Computed values

tetragonal LaC<sub>2</sub> [I4/mmm, no. 139] | DFT (r2SCAN) | bulk modulus K 97 GPa; vs measured: bulk modulus = 76.3 GPa (tetragonal CaC2-type, 300 K, synchrotron powder XRD in diamond anvil cell)
HfNiB<sub>4</sub> [Cmmm, no. 65] | DFT (r2SCAN) | bulk modulus K 254 GPa
EuSi<sub>2</sub> [P-3m1, no. 164] | DFT (r2SCAN) | bulk modulus K 62 GPa
15R-ZnS [R3m, no. 160] | r²SCAN+rVV10 | bulk modulus K 81 GPa; vs measured: ZnS (zincblende, F-43m): bulk modulus = 76.9 GPa (experimental value quoted from literature)
cubic perovskite SrSiO<sub>3</sub>, non-spin-polarized | DFT (PBE) | bulk modulus K 201 GPa; vs measured: SrSiO3 (Pm-3m): bulk modulus = 211 GPa (diamond-anvil cell P-V data)
YCuAl [P-62m, no. 189] | DFT (r2SCAN) | bulk modulus K 88 GPa
HfWF<sub>3</sub> [Pmmm, no. 47] | DFT (r2SCAN) | bulk modulus K 79 GPa
Eu<sub>2</sub>RhSi<sub>3</sub> [Pmm2, no. 25] | DFT (r2SCAN) | bulk modulus K 78 GPa